With DFT (PBEsol), we obtain for a (001)-oriented surface of CuPtSb (Cmce, no. 64) (film 12.9 angstroms in thickness) a density of states within about 0.2 eV of the Fermi level of 0.507 states/eV per atom.

With rVV10, we obtain for a two-dimensional crystal of ordered PtS1.25Te0.75 (Pm, no. 6) (1 ML) a cleavage energy of 0.6 J/m².

Calculations on an In substitutional on Ti (In_Ti) in α-dititanium trioxide (1/16 substitution) with r²SCAN+rVV10 yield a substitution energy of 4.4 eV.

With SOGGA, we obtain for Nb2NiPtSi4 (P-4m2, no. 115) a volume of 14 Å³ per atom.

Calculations on CaZnSbH (P3m1, no. 156) with DFT-LDA yield a theoretical widest gap near the Fermi level of 0.916 eV and a theoretical gap between filled and empty levels of 0.916 eV.

Calculations on a Fe substitutional on Cu (Fe_Cu) in delafossite copper aluminum dioxide (R-3m, no. 166) (doped with 14.3% iron) with DFT (r2SCAN) (remark: doubtful: the run may have ended in a false, metastable or unconverged electronic or spin state) yield a mean distance from the doped site to its 2 nearest neighbours of 1.871 Å.

With hybrid DFT (HSE06), we obtain for La3Ag2NiGa3 (P-62m, no. 189) a theoretical band gap of 0.0 eV.

Calculations on Zr4Ni7PdSb4 (Cmc2_1, no. 36) (long dopant–dopant distance) with DFT (r2SCAN) yield a shortest distance between the two Pd atoms of 4.837 Å.

Calculations on Ag2Te2S (C2/m, no. 12) with DFT-LDA (remark: doubtful: it includes the strain energy of another functional's geometry) yield a formation energy of 0.0 eV per atom.

Calculations on OsHCl6 (C2/m, no. 12) with DFT (PBEsol) yield a largest spin moment on one atom of 1.674 μB.

With DFT (PBEsol), we obtain for WMnNi2 (I4/mmm, no. 139) a bulk modulus of 256 GPa.

Calculations on Bi5As3Se12 (Pm, no. 6) with DFT (r2SCAN) (remark: doubtful: it relaxed to a cell whose proportions differ from the given one's by over 8%) yield a formation energy of -0.3 eV per atom.

Calculations on Co5Ni4CuAg2 (Cm) with BEEF-vdW yield a density of states within about 0.4 eV of the Fermi level of 1.069 states/eV per atom, a spin polarisation near the Fermi level of -69.43 % and a largest spin moment on one atom of 1.715 μB.

With PET-MAD-S 1.6 (machine-learned potential), we obtain for V2Al3 (Cmcm) a formation energy of -0.1 eV per atom.

Experiment gives NaHF2 (R-3m) a volume of 11.98 Å³/atom (diffraction). With hybrid DFT (HSE06), we obtain for sodium acid fluoride (NaHF2) (Pnnm, no. 58) a volume of 11 Å³ per atom.

With DFT (r2SCAN), we obtain for Au substituting for Ir (site 2 of 4) in Nb2Ir9Rh (P4/mmm) (2.78% Au) a density of states within about 0.4 eV of the Fermi level of 0.760 states/eV per atom.

With DFT (r2SCAN), we obtain for NbMoAs2 (Pc) a formation energy of -0.5 eV per atom.

Calculations on a neutral missing Pt atom (V_Pt) in PtPdAgB (R3m, no. 160) (supercell size: 28 atoms) with DFT (PBEsol) yield a density of states within about 0.4 eV of the Fermi level of 0.247 states/eV per atom.

With DFT (r2SCAN), we obtain for a (10-11)-oriented surface of Ta6Ru7 (R-3m, no. 166) (film 8.7 angstroms in thickness) a work function of 4.1 eV.

With N12, we obtain for a (110)-oriented surface of TaRuAu (I4mm, no. 107) (film 9.3 angstroms in thickness) a surface energy of 2.1 J/m².

With hybrid DFT (HSE06), we obtain for Sr2Ag2TeSBr2 (Imma, no. 74) a formation energy of -1.3 eV per atom.

With DFT (r2SCAN), we obtain for Pt2B (Fddd, no. 70) a density of states within about 0.4 eV of the Fermi level of 0.283 states/eV per atom.

With DFT (PBEsol), we obtain for Yb3AuIn3Ge2 (P-62m) a density of states within about 0.2 eV of the Fermi level of 1.243 states/eV per atom.

With AM05, we obtain for B substituting for C (next to 2 Nb, 3 Ta and 1 Ti) in Ta3Nb2TiC6 (P-1) (1 in 12) (remark: doubtful: it includes the strain energy of another functional's geometry) a substitution energy of 0.2 eV.